First-principles data

- SnWO5 [Pmn2_1]: PBEsol (remark: doubtful) hole mass (harmonic mean over directions) 2.343 m_e
- CuCrO2 [C2/m], at a pressure of 5 GPa: RPBE calculated band gap 1.37 eV; vs expt.: CuCrO2 (R-3m) at ambient pressure: band gap 3.2 eV
- In4As3P [P-43m]: GFN1-xTB (tight binding) volume 27.7 Å³/atom
- Ni3PdGe4 [Pm]: SevenNet-0 (machine-learned potential) shear modulus (Hill average) 27.68 GPa, Young's modulus (Hill average) 77.64 GPa, Poisson's ratio (Hill average) 0.403, longitudinal speed of sound in a polycrystal 4.534 km/s, transverse speed of sound in a polycrystal 1.829 km/s, elastic Debye temperature 253.6 K
- chalcopyrite ZnGeAs2, (001) biaxial strain, ε = +4.5%: r2SCAN energy relative to the unstrained cell 28.74 meV/atom, mean in-plane stress, positive in tension 4.264 GPa
- Sr2TiGeO6 [Fm-3m]: MACE-MPA-0 (machine-learned potential) (remark: without LO-TO splitting) top optical phonon 765 cm-1
- 14H-SiC, (0001) plane strained biaxially by +1.6%, remaining dimensions unchanged: PBE0@PBE calculated smallest direct gap 4.577 eV; vs expt.: unstrained SiC (cubic, F-43m): smallest direct gap 6.0 eV (300 K)
- Sc2InN3 [P-3m1], +1.2% shear strain between [0001] and [1-100]: PBE (remark: doubtful) mean electron mass 0.36 m_e
- TiNbSiGe [Pmmm], uniaxially strained by +2% along [001]: PBEsol density of states within about 0.2 eV of the Fermi level 0.570 states/eV per atom, energy relative to the unstrained cell 2.703 meV/atom, uniaxial stress, positive in tension 2.844 GPa
- cubic CaTiO3 [Pm-3m]: rigid-ion Morse (force field) volume 11.4 Å³/atom; vs expt.: CaTiO3 (Pnma): volume 11.18 Å³/atom (298 K, diffraction)
- Fe3Pt2Pd3 [P-4m2]: PBEsol density of states within about 0.2 eV of the Fermi level 0.907 states/eV per atom, spin polarisation near the Fermi level -57.45 %, largest spin moment on one atom 3.026 μB
- ScGe2SbTe5 [P3m1], (0001) biaxial strain, ε = -0.75%: rev-vdW-DF2 lattice constant a 4.183 Å, lattice constant c 17.16 Å, density 6.067 g/cm³, mean distance to the nearest neighbour 2.924 Å, shortest distance from Ge to its first shell of neighbours 2.898 Å, longest distance from Ge to its first shell of neighbours 3.088 Å
- YScAl2N4 [R-3m]: PBEsol mean electron mass 0.33 m_e
- NaCl-type KH: PBE+D3(BJ) energy of formation -0.27 eV/atom; vs expt.: formation enthalpy -57.9 kJ/mol (NaCl type, 298 K)
- PtNiGe2 [Pmc21], +2.4% uniaxial strain along [010]: r2SCAN density of states within about 0.2 eV of the Fermi level 0.281 states/eV per atom
- TiBiFe2O6 [R3]: PET-OMat-S (machine-learned potential) (remark: not the ground state) lowest optical phonon at the zone centre (negative if imaginary) 107.4 cm⁻¹
- ZrTa3Si4 [Pm]: PBE energy of formation -0.53 eV/atom
- NbTi3O8 [C2/m]: GFN1-xTB (tight binding) volume 9.4 Å³/atom
- TiN, fixed ScN cell: LDA elastic constant C44 147.7 GPa, Poisson's ratio (Hill average) 0.151, longitudinal speed of sound in a polycrystal 7.925 km/s, transverse speed of sound in a polycrystal 5.080 km/s, elastic Debye temperature 749.8 K; vs expt.: unstrained TiN (Fm-3m): Poisson's ratio 0.222 (ceramic, hot isostatically pressed at 180 MPa, about 99.3% dense, vibrating discs), longitudinal speed of sound 9.4 km/s (Brillouin scattering), transverse speed of sound 5.72 km/s (Brillouin scattering); unstrained TiN (cubic, Fm-3m): C44 170 GPa; unstrained TiN (rock-salt (B1), Fm-3m): Debye temperature 636 K
- Ac2ZnGe [Fm-3m]: PET-OMat-S (machine-learned potential) volume 29.5 Å³/atom
- ZnCl2, two-dimensional structure: r²SCAN+rVV10 calculated smallest direct gap 5.406 eV
- Th5Sb3 [P6_3/mcm]: PBEsol energy of formation -0.70 eV/atom
- ScInN2 [P3m1], -3% biaxial strain in the (0001) plane, other dimensions held: PBEsol lowest optical phonon at the zone centre (negative if imaginary) 108.6 cm⁻¹, mean electronic relative permittivity 6.679
- Mo3WS8, sheet, +1.6% biaxial strain in its plane: PBE mean distance to the nearest neighbour 2.423 Å, height between the outermost atoms 3.096 Å, shortest distance from Mo to its first shell of neighbours 2.421 Å, longest distance from Mo to its first shell of neighbours 2.429 Å
- LuBiAl2O6 [Fm-3m]: PW91 mean electron mass 0.25 m_e
- MnIrGa2 [P4/mmm]: PBEsol net moment 0.57 μB/atom
- beta-Sn [I41/amd], +1% biaxial strain in the (001) plane: PET-OMat-S (machine-learned potential) energy relative to the unstrained cell 1.952 meV/atom, mean in-plane stress, positive in tension 1.095 GPa
- InGaAlP3 [Imm2]: PBEsol hole mass (harmonic mean over directions) 0.233 m_e
- M'-YTaO4 [P2/c], -2.25% biaxial strain in the (001) plane: LDA volume 11.4 Å³/atom; vs expt.: unstrained YTaO4 (P2/c): volume 12.22 Å³/atom (diffraction)
- SrAuSi3 [I4mm]: PBE energy of formation -0.37 eV/atom
- TaNbMn2Ru4 [R-3m], -1% biaxial strain in the (0001) plane: MACE-MPA-0 (machine-learned potential) volume 14.8 Å³/atom
- stannite-type Cu2CoGeS4: PBEsol (remark: not the ground state) volume 17.5 Å³/atom; vs expt.: volume 18.35 Å³/atom (diffraction)